| formula | space group | case | experiment | functional | result |
|---|---|---|---|---|---|
| AlGa6Sb7 | R3m, No. 160 | - | - | PBE | volume 30.0 Å³ per atom |
| Ga3InN2As2 | Pm, No. 6 | at 8 gigapascals | - | PBE | volume 17.0 Å³ per atom |
| HfTiSe2Te2 | P3m1 | - | - | rVV10 | volume 27.1 Å³ per atom |
| beta-RuNb | - | - | volume 16.14 Å³/atom (diffraction) | PBE+SOC | volume 16.1 Å³ per atom |
| Pb2Bi2Te5 | Cm | - | - | SevenNet-l3i5 (machine-learned potential) | volume 37.5 Å³ per atom |
| wurtzite AlAs | - | - | AlAs (zincblende, F-43m): static permittivity 10.1 (300 K) | PBE | static εr 11.5 |
| YAH (AlYO3) | - | - | - | mBJ | computed bandgap energy 5.55 eV |
| ZrHfO4 | Pmn2_1, No. 31 | - | - | r²SCAN | computed bandgap energy 4.27 eV |
| full-Heusler Pd2LiGe | - | - | - | rev-vdW-DF2 | mean density of states in a window of roughly ±0.2 eV centred on EF 0.465 states/eV per atom; ⟨vF⟩ 6.910 10⁵ m/s |
| HgSbSeS2 | - | ultrathin sheet, +0.8% equibiaxial in-plane strain | - | HSE06@PBE | computed bandgap energy 1.91 eV |
| Pt | Fm-3m | - | C44 76.5 GPa (single crystal, 300 K), Poisson's ratio 0.396, longitudinal speed of sound 4.075 km/s (298 K), transverse speed of sound 1730 m/s (293 K), Debye temperature 225 K (fcc, 298 K) | LDA | elastic tensor component C44 99.35 GPa; Poisson's ratio from the Hill-averaged bulk and shear moduli 0.387; vL (polycrystal) 4.374 km s⁻¹; vt (polycrystal) 1.880 km s⁻¹; Debye temperature ΘD from the average sound velocity 258.4 K |
| PbGeSi4N8 | I-4, No. 82 | - | - | GFN1-xTB (tight binding) | hole effective mass mh* harmonically averaged over directions 1.926 m0; G_Hill 77.92 GPa; VRH Young's modulus 201.2 GPa; elastic tensor component C11 238.2 GPa; elastic tensor component C12 128.5 GPa |